Computed values

According to MACE-MPA-0 (machine-learned potential), rock salt scandium nitride (remark: without LO-TO splitting) has a highest phonon wavenumber at q = 0 (without LO–TO splitting) of 288 cm-1. When ScN (Fm-3m) is measured, the highest zone-centre phonon is 340.7 cm⁻¹ (film, spectroscopic ellipsometry).
According to PET-OMAD-S (machine-learned potential), AuCu2AsSe4 (P-42m, No. 111) (remark: without LO-TO splitting) has a highest phonon wavenumber at q = 0 (without LO–TO splitting) of 196 cm-1.
According to PBEsol, HgAlSbSe (R3m, No. 160) (remark: without LO-TO splitting) has a highest phonon wavenumber at q = 0 (without LO–TO splitting) of 342 cm-1.
At the r2SCAN level, TaMnPd6 (P4/mmm, No. 123) (remark: without LO-TO splitting) shows a highest phonon wavenumber at q = 0 (without LO–TO splitting) of 214 cm-1.
According to SevenNet-l3i5 (machine-learned potential), Fe5NiPt6 (Immm, No. 71) (remark: not the ground state; without LO-TO splitting) has a highest phonon wavenumber at q = 0 (without LO–TO splitting) of 253 cm-1.
At the PBEsol level, Ba2AgMg4Al3 (P-4m2) (remark: without LO-TO splitting) shows a highest phonon wavenumber at q = 0 (without LO–TO splitting) of 289 cm-1.
At the SevenNet-0 (machine-learned potential) level, CoAgAl6 (R3m) (remark: without LO-TO splitting) shows a highest phonon wavenumber at q = 0 (without LO–TO splitting) of 355 cm-1.
At the MACE-MPA-0 (machine-learned potential) level, MgScInSiO6 (R3, No. 146) (remark: without LO-TO splitting) shows a highest phonon wavenumber at q = 0 (without LO–TO splitting) of 678 cm-1.